As measured, HfF4 (C2/c) has a volume of 11.89 Å³/atom (diffraction). We ran r2SCAN+rVV10 on HfF4 [R3m] and found that its average volume per atom is 12.3 Å³/atom.
When CuLuO2 [R-3m] is calculated with r2SCAN+U+rVV10, the average volume per atom is 14.4 Å³/atom.
When CuAsO2 [Pbcm] is calculated with r2SCAN+rVV10, the average volume per atom is 13.9 Å³/atom.
When Ni8Nd2B2H [Cmm2] is calculated with r2SCAN, the average volume per atom is 11.8 Å³/atom.
When CoGeO4 [P-421m] is calculated with r2SCAN, the average volume per atom is 8.9 Å³/atom.
We ran r2SCAN on ScSi [I41/amd] and found that its average volume per atom is 18.0 Å³/atom.
When ScAuMgO3 [R3m] is calculated with HSEsol, the average volume per atom is 12.8 Å³/atom.
We ran PBEsol on Cu2La4Te3 [C2/m] and found that its average volume per atom is 28.5 Å³/atom.
We ran r2SCAN+rVV10 on InSnI3 [Pnma] and found that its average volume per atom is 39.6 Å³/atom.
In the lab, VTa2O6 (P42/mnm) shows a volume of 11.05 Å³/atom (diffraction). When VTa2O6 [P4_2/mnm] is calculated with r2SCAN+U, the average volume per atom is 11.6 Å³/atom.
When SrRb4Cl6 [R-3c] is calculated with r2SCAN+rVV10, the average volume per atom is 33.0 Å³/atom.
We ran r2SCAN on Mg3Pt4Au2Ga2Bi [I4/mmm] and found that its average volume per atom is 17.2 Å³/atom.